Simulation summary

DFT-r2SCAN predicts that the La-Mg-Pd compound La2MgPd2 in No. 127 has a volume of 25 Å³/atom.

r2SCAN+U gives TiV2O4 in Imma a density of 4.57 g/cm³.

DFT-HSE06 predicts that RbSbSe in No. 62 has a calculated least direct gap of 1.07 eV.

DFT-r2SCAN predicts that Ba2HfGeO6 in No. 225 has an energy of formation of -3.0 eV/atom.

r2SCAN+rVV10 predicts that BaRh3O6 in Cmcm (remark: the magnetic order is undecided) has a net moment of 0.0 μB/atom.

r2SCAN+rVV10 gives ilmenite sodium metaantimonate a net moment of 0.0 μB/atom.

DFT-r2SCAN gives the cobalt nickel boride Co5Ni3B7 in No. 25 a net moment of 0.0 μB/atom.

PBEsol+U+V gives the barium manganese oxide BaMn3O4 in No. 121 (element: Mn) a mean U by linear response of 6.48 eV, a mean V to the ligands by linear response of 1.00 eV and a d share of the valence-band top by PBEsol+U+V of 26 %.

Experiment gives LaCu3Cr4O12 (Im-3) an ordered moment of 1.6 μB (for Cr, 5 K, neutron powder diffraction). DFT-r2SCAN predicts that the lanthanum copper chromium oxide LaCu3Cr4O12 in No. 204 has a largest atomic moment of 2.11 μB, a magnetisation of 0.00 T and a lead of parallel spins over the best other order of -158 meV per magnetic atom.

DFT-PBE predicts that the rubidium strontium cobalt hydride RbSrCoH6 in No. 186 has an energy of formation of -0.3 eV/atom.

DFT-r2SCAN gives the thallium copper vanadium sulfide TlCu2VS4 in No. 3 a volume of 24 Å³/atom.

DFT-HSE06 gives the sodium palladium sulfide Na4PdS3 in No. 71 a calculated band gap of 1.0 eV.

DFT-r2SCAN predicts that Ba2AlWO6 in Fm-3m has a net moment of 0.1 μB/atom.

r2SCAN+U predicts that Mn(PF6)F in Imma has a volume of 14 Å³/atom.

DFT-HSE06 gives SbBr3Cl6 in No. 5 a calculated band gap of 2.4 eV.

r2SCAN+U gives Sr2CoIrO6 in C2/m a density of 6.93 g/cm³, an energy above competing phases of 35 meV/atom and a states at Fermi level of 0.36 per eV per atom.

DFT-HSE06 predicts that Be2(BO3)(HF2) in No. 155 has an energy of formation of -2.6 eV/atom.

DFT-r2SCAN gives Cu2MgSiS4 in Cmcm an energy of formation of -0.8 eV/atom.

Measurements on La3Ni (Pnma) find a formation enthalpy of -0.135 eV/atom. DFT-PBE gives the La-Ni compound La3Ni in No. 62 an energy of formation of -0.2 eV/atom.

DFT-r2SCAN predicts that CuHg2AsSe4 in Cm has a net moment of 0.0 μB/atom.

DFT-HSE06 predicts that Cs2KGaP2 in Ibam has a calculated least direct gap of 1.71 eV.

r2SCAN+rVV10 gives the cesium mercury fluoride Cs4HgF4 in No. 139 a density of 5.28 g/cm³, an energy above competing phases of 67 meV/atom and a cohesive energy of 3.35 eV/atom.

DFT-r2SCAN gives the potassium zinc telluride K2Zn2Te3 in No. 38 a density of 3.63 g/cm³, an energy above competing phases of 109 meV/atom and a cohesive energy of 2.44 eV/atom.

r2SCAN+rVV10 gives elpasolite Cs2NaUCl6 a shear modulus of 12 GPa and a Young's modulus of 32 GPa.

DFT-r2SCAN predicts that KCu3Te2 in C2/m has a density of 5.70 g/cm³, an energy above competing phases of 20 meV/atom and a cohesive energy of 3.24 eV/atom.

DFT-r2SCAN predicts that the sodium bismuth fluoride Na2BiF6 in No. 136 has an energy of formation of -2.6 eV/atom.

r2SCAN+rVV10 predicts that Rb2TiO3 in Cmcm has a density of 4.31 g/cm³, an energy above competing phases of -52 meV/atom and a cohesive energy of 5.20 eV/atom.

DFT-r2SCAN gives SrGeV2O8 in C2/m an energy of formation of -2.6 eV/atom.

DFT-r2SCAN gives RhCd in Pm-3m a volume of 16 Å³/atom.

DFT-HSE06 gives BaAl2SiS6 in No. 1 a calculated least direct gap of 3.87 eV.

r2SCAN fit to orders gives the manganese copper phosphide MnCuP in No. 93 (transition: Néel) a Curie-Weiss temperature by the fit to orders of -1636 K.

PBEsol, at 300 K with vibrations predicts that the Hf-In compound Hf4In3 in No. 191 has a volume at 300 K with vibrations by PBEsol of 21.21 Å³ per atom.